DFT results

1. CdZnSSe (No. 25): DFT-r2SCAN (remark: without LO-TO splitting) highest optical phonon frequency at Γ 269 1/cm
2. Ba2ZrTiO6 (Pmm2), +3% biaxial strain in the (001) plane, other dimensions held: DFT-PBE avg. NN distance r_NN 2.183 angstrom, min. Ti–1NN distance 1.802 angstrom, longest Ti–X distance (X = first-shell neighbor) 2.139 angstrom
3. Ba2AlNbO6 (No. 123): DFT-PBEsol D_calc 6.424 g cm⁻³, avg. NN distance r_NN 2.125 angstrom, unit-cell edge length a 3.993 angstrom, cell parameter along the c axis 7.952 angstrom, average distance from the Al site to its 6 nearest neighbors 2.002 angstrom
4. Li2TiO3 (Immm), +2.25% shear strain between [001] and [100]: DFT-PBEsol strain energy 0.548 meV atom⁻¹, shear stress component 0.908 GPa
5. V4CrN5 (I4/m): DFT-r2SCAN formation enthalpy -1.10 eV per atom
6. GdZr2F11 (Ibam): PBE+U unit-cell edge length a 7.829 angstrom, length of lattice vector b 10.06 angstrom, cell parameter along the c axis 10.86 angstrom
7. YTaO4 (P-4m2): PW91 (remark: doubtful) electron effective mass m* 0.70 mₑ
8. PbBr2 (No. 62), +1% uniaxial strain parallel to [100]: HSE06@PBE theoretical electronic band gap 3.30 eV
9. In2AlP3 (No. 156): GLLB-SC electron effective mass m* 0.13 mₑ
10. Cd6ZnSTe6 (No. 8): DFT-PBEsol min. Cd–1NN distance 2.534 angstrom, longest Cd–X distance (X = first-shell neighbor) 2.822 angstrom
11. MgI2, 2D form: PBE+D3(BJ) electron affinity 2.58 eV
12. BaCrO2 (P4/mmm), -3% biaxial strain in the (001) plane: DFT-PBE average volume per atom 15.2 Å^3/atom
13. CuO (P42/mnm): BLYP average volume per atom 12.8 Å^3/atom [experiment: CuO (C2/c): volume = 10.13 Å³/atom (diffraction)]
14. Al4P3Sb (No. 38): B3LYP theoretical electronic band gap 1.73 eV
15. InAlSb2 (No. 122), biaxially strained by +2% in the (001) plane: PBE+D4 frequency of the lowest Γ-point optical mode (negative values denote imaginary frequencies) 41.65 1/cm
16. CoMnO3 (R-3): DFT-r2SCAN max. atomic spin moment m_s 3.040 μB